With PBE, we obtain for Ba2AlTaO6 [P4/mmm] (on the lattice of Sr2AlTaO6) a calculated direct gap E_g,dir of 1.206 eV.
Calculations on Ta2NbWC4 [P-6m2, No. 187] (biaxially strained by -3% in the (0001) plane, cell otherwise fixed) with PBEsol yield a mean density of states in a window of roughly ±0.2 eV centred on E_F of 0.596 states/eV per atom, an E(ε) − E(0) of 51.11 meV/atom and a half-trace of the in-plane stress tensor (compression negative) of -26.24 GPa.
With PBE, we obtain for ordered Si0.5Sn0.5 [R3m, No. 160] (ε_[11-20] = -0.75%, uniaxial) a unit cell dimension c of 52.97 Å, a calculated density of 4.385 g/cm^3, an average distance from each atom to its closest neighbor of 2.556 Å, a minimum first-shell distance around Sn of 2.603 Å, a longest Sn bond length in the first coordination shell of 2.878 Å and an average transverse strain of 0.209 %.
With PBEsol, we obtain for LuAgNb4O12 [P-1] (on the lattice of LuAgV4O12) an average distance from each atom to its closest neighbor of 1.862 Å and an average distance from the Nb site to its 5 nearest neighbors of 1.934 Å.
Calculations on CoNi2WO6 [R3, No. 146] (under 2 GPa) with PBE yield an average volume per atom of 10 A^3/atom.
Calculations on Hf2S3O [P21] with PBE yield a minimum first-shell distance around O of 2.104 Å and a longest O bond length in the first coordination shell of 2.110 Å.
Calculations on Na6GeTe [Pmmm, No. 47] with PBEsol yield an average volume per atom of 37 A^3/atom.
With PBE, we obtain for ordered Cd0.5Zn0.5Te [P3m1, No. 156] (ε_[11-20] = -2%, uniaxial) an electron effective mass of 0.06 m_e.
With r2SCAN, we obtain for a 2D form of SnZrS2Se2 (remark: doubtful) a work function of 6.1 eV.
Calculations on cesium bismuthide [Fm-3m, No. 225] (under 2 GPa) with LDA yield a bulk modulus K of 23 GPa.
With PBEsol, we obtain for ordered Sn0.1Si0.4Ge0.5 [I-4m2, No. 119] ((001) plane strained biaxially by -3.6%) an E(ε) − E(0) of 26.61 meV/atom and a half-trace of the in-plane stress tensor (compression negative) of -5.391 GPa.
With PBE+D3(BJ), we obtain for ordered TaS0.5Se1.5 [R3m, No. 160] (biaxially strained by +3% in the (0001) plane, cell otherwise fixed) an average distance from each atom to its closest neighbor of 2.551 Å, a minimum first-shell distance around S of 2.470 Å and a longest S bond length in the first coordination shell of 2.474 Å.
With PBE+D3(BJ), we obtain for TaWSe2Te2 [P-6m2, No. 187] ((0001) plane strained biaxially by +0.75%) a mean density of states in a window of roughly ±0.2 eV centred on E_F of 0.825 states/eV per atom, an E(ε) − E(0) of 0.642 meV/atom and a half-trace of the in-plane stress tensor (compression negative) of 0.536 GPa.
Calculations on ZrVC2 [P4/mmm] with RPBE yield an average volume per atom of 11 A^3/atom.
With PBE, we obtain for CdCuCo4O8 [F-43m, No. 216] a largest on-site spin moment of 0.168 μ_B.
With PET-OMat-S (machine-learned potential), we obtain for Mg3Zn3Al4N8 [C2, No. 5] an average volume per atom of 12 A^3/atom.
With PBE+D3(BJ), we obtain for ZrSSe [P3m1] (remark: doubtful) an elastic modulus C11 of 124.0 GPa.
Calculations on BaCaZr2O6 [I-42m, No. 121] with PBEsol (remark: doubtful: it includes the strain energy of another functional's geometry) yield a formation energy per atom of -3.4 eV per atom.
With PBEsol, we obtain for Ge3N4 [P31c] (-1.6% biaxial strain in the (0001) plane) (remark: without LO-TO splitting) a highest optical phonon frequency at Γ of 893 cm⁻¹. When unstrained Ge3N4 (Fd-3m) is measured, the highest zone-centre phonon is 856 cm⁻¹ (powder, Raman spectroscopy).
Calculations on HfGeO4 [P-421m] with MACE-MPA-0 (machine-learned potential) yield a bulk modulus K of 187 GPa. Experiment gives HfGeO4 (I41/a) a bulk modulus of 242 GPa (high-pressure angle-dispersive powder X-ray diffraction).
Calculations on AlTaC2 [P63mc] with PET-OMat-S (machine-learned potential) yield a formation energy per atom of 0.0 eV per atom.
With PBEsol, we obtain for LaCuS2 [P2_1/c, No. 14] (ε_[010] = -1%, uniaxial) a calculated direct gap E_g,dir of 1.228 eV.
With LDA, we obtain for Rb2Au2I5Cl [Cm] an electron effective mass of 0.23 m_e.
With HSE06, we obtain for a 2D form of ordered W0.5Mo0.5Se2 (in-plane strain: +1%, biaxial) an ionization potential of 5.6 eV.